DFT results

## TiHfSi2 (P2_1/m, monoclinic)
optB88-vdW results
density of states within about 0.2 eV of the Fermi energy: 0.279 states/eV per atom

## nickel disilicide (Fm-3m, cubic)
PBE results
a-axis lattice constant: 5.445 angstrom
ρ: 4.727 g/cm³
mean distance to the closest neighbouring atom: 2.358 angstrom
shortest nearest-neighbor distance: 2.358 angstrom
lab value: a = 5.407 Å (bulk), density = 4.859 g/cm³ (C1, X-ray)

## AsPI6 (R3)
PBE+D3(BJ) results
ε(0): 20

## beta-gallium(II) sulfide, nanosheet, 1 layer
revPBE+D3(BJ) results
remark: doubtful
hole effective mass (harmonic mean over directions): 4.009 m_0

## GeBiSbTe4 (R3m, rhombohedral)
LDA results
remark: doubtful: it includes the strain energy of another functional's geometry
enthalpy of formation: -0.1 eV/atom

## (110) SnPbAg surface (Fmmm, orthorhombic), 9.9 Å film
LDA results
remark: doubtful: it includes the strain energy of another functional's geometry
surface energy σ: 0.7 J/m^2

## (110) gamma-copper(I) chloride surface, 9.6 Å film
HSEsol results
remark: doubtful: the cells may differ in a second way, such as a distortion that only some of them made, so their differences needn't come from the stated change
calculated E_g^dir: 2.659 eV
lab value: bulk CuCl (F-43m): band gap = 3.4 eV

## alpha-NaS (P-62m), Br substituting for S (site 2 of 2), 16.7% Br
WC results
remark: doubtful
total magnetization of the cell: 0.200 μB
largest on-site spin moment: 0.113 μB

## (110) AlGaTi2 surface (Pmmm, orthorhombic), 4.6 Å film
PET-MAD-S 1.6 (machine-learned potential) results
surface energy σ: 1.9 J/m^2

## GaAl3N2P2 (Pm, monoclinic)
HSEsol results
remark: doubtful: it includes the strain energy of another functional's geometry
enthalpy of mixing ΔH_mix from the Pmn21 end members Ga2NP and Al2NP: 34.52 meV per atom

## delta′-NbN (P63/mmc), (10-10) surface, 7.7 Å film
PBEsol results
E_vac − E_F: 3.1 eV
lab value: NbN (phase not stated): work function = 3.92 eV

## AlInAs2 (Ima2, orthorhombic), neutral Al_As (next to 1 Al and 3 In), 32-atom cell
PBEsol results
largest on-site spin moment: 0.000 μB

## sodium superoxide, thin film exposing the (010) face, about 8 Å thick, with S for the outermost O
optB86b-vdW results
E_vac − E_F: 4.9 eV

## GaInSeTe (Cm, monoclinic), nanosheet, 3 layers
rev-vdW-DF2 results
remark: doubtful
CBM depth below vacuum: 4.9 eV

## (110) cubic indium nitride surface, 10.6 Å film
PBE results
CBM depth below vacuum: 4.8 eV
lab value: InN (P63mc): electron affinity = 5.8 eV (approximate value)

## (100) yttrium tetraboride surface (P4/mbm, tetragonal), 3.5 Å film
PET-MAD-S 1.6 (machine-learned potential) results
surface energy σ: 2.2 J/m^2

## (100) InFe2Sb surface (P2_1, monoclinic), 5.0 Å film
PBE results
remark: doubtful: it includes the strain energy of another functional's geometry
surface energy σ: 0.4 J/m^2

## HfSnO4 (P21/c)
MACE-MPA-0 (machine-learned potential) results
cell volume per atom: 13 Å^3/atom

## (001) CrB-type NiZr surface, 4.0 Å film
PBEsol results
surface energy σ: 2.0 J/m^2

## Bi2Al2Te3 (R-3m, rhombohedral), Se_Te (3-fold site), 1 in 12
PBEsol results
density of states within about 0.4 eV of the Fermi energy: 0.272 states/eV per atom

## (11-20) Mo2CrVN4 surface (P-3m1, trigonal), 7.0 Å film
PBE results
remark: doubtful
surface energy σ: 2.3 J/m^2

## rhombohedral Sb (R-3m), (0001) surface, 7.4 Å film
PBEsol results
remark: doubtful: the k-mesh, or the interpolation on it, may be too coarse
density of states within about 0.2 eV of the Fermi energy: 0.104 states/eV per atom

## (110) CsCl-type potassium chloride surface, 10.9 Å film
HSE06@PBE results
calculated E_g^dir: 5.441 eV
lab value: bulk KCl (Fm-3m): band gap = 8.69 eV (ambient conditions)

## Sb3AsTa4O16 (P2, monoclinic)
HSE06 results
remark: doubtful: the step to a band edge, which was taken from another method's bands, may not hold here
calculated bandgap energy: 4.2 eV